First-principles data

## orthorhombic copper germanium selenide (010) in #44, 11.9 Å thick film
GGA-PBEsol results
E_vac − EF: 4.86 eV

## MgHg2, (001) film, about 14 Å thick (on the ordered crystal's own axes), with Ag for the outermost Hg
GGA-PBEsol results
E_vac − EF: 4.15 eV

## CrSnO4 (100) in #65, 9.8 Å thick film
GGA-PBEsol results
E_vac − EF: 7.08 eV

## Nb3Mo4 (001) in #12, 21.3 Å thick film
r2SCAN+rVV10 results
E_vac − EF: 3.70 eV

## zirconium carbide (11-20) in #160, 8.2 Å thick film
GGA-PBE results
E_vac − EF: 3.27 eV
experiment: ZrC (Fm-3m): work function = 3.5 eV

## Pt2GeSi (010) in #11, 5.5 Å thick film
LDA results
E_vac − EF: 5.03 eV

## Au3Bi (100) in #59, 7.0 Å thick film
PBE+D4 results
E_vac − EF: 4.53 eV

## Bi3Se4 in #166, free-standing 2D crystal, 2-layer
rVV10 results
E_vac − EF: 4.72 eV

## Ba4Sr in I4/m, (100) surface, 16.2 Å film
r²SCAN results
E_vac − EF: 2.31 eV

## MnNi4 (110) in #139, 5.1 Å thick film
vdW-DF results
remark: doubtful
E_vac − EF: 4.52 eV

## rock-salt YBi in Fm-3m, (001) surface, 12.5 Å film
GGA-PBE results
E_vac − EF: 4.00 eV

## ScAu2 (100) in #139, 5.3 Å thick film
GGA-PBEsol results
E_vac − EF: 4.04 eV

## HfTiS2Se2 in Pm, sheet, 1 layer
PBE+D3(BJ) results
E_vac − EF: 5.42 eV

## WMoSi4 in Cmmm, (100) surface, 11.2 Å film
vdW-DF-cx results
E_vac − EF: 4.41 eV

## rocksalt scandium nitride (001), 11.2 Å thick film
GGA-PBE results
E_vac − EF: 3.54 eV

## NbVC (11-20) in #156, 6.1 Å thick film
GGA-PBE results
E_vac − EF: 3.39 eV

## HfNbO4 in Pmmn, (010) surface, 5.4 Å film
GGA-PBE results
E_vac − EF: 3.30 eV

## GST124, substitutional silicon impurity at the antimony site (site 2 of 2) in a sheet, 25% Si doping
GGA-PBEsol results
remark: doubtful
E_vac − EF: 4.67 eV

## Pt2Bi3Sb in R-3, (0001) surface, 7.9 Å film
r²SCAN results
E_vac − EF: 4.17 eV

## FeCoSeTe in #25, free-standing 2D crystal, 1L
rev-vdW-DF2 results
remark: doubtful
E_vac − EF: 4.00 eV

## ZrPtP2F2 in #6, free-standing 2D crystal, 2-layer
PBE+D3(BJ) results
remark: doubtful
E_vac − EF: 4.71 eV

## Pd2HgCoO4 (100) in #12, 11.8 Å thick film
GGA-PBE results
E_vac − EF: 3.76 eV

## TiMoC in P3m1, (11-20) surface, 4.5 Å film
GGA-PBE results
E_vac − EF: 3.46 eV

## RhAsI in #156, free-standing 2D crystal, 1L
PBE+D3(BJ) results
remark: doubtful
E_vac − EF: 4.57 eV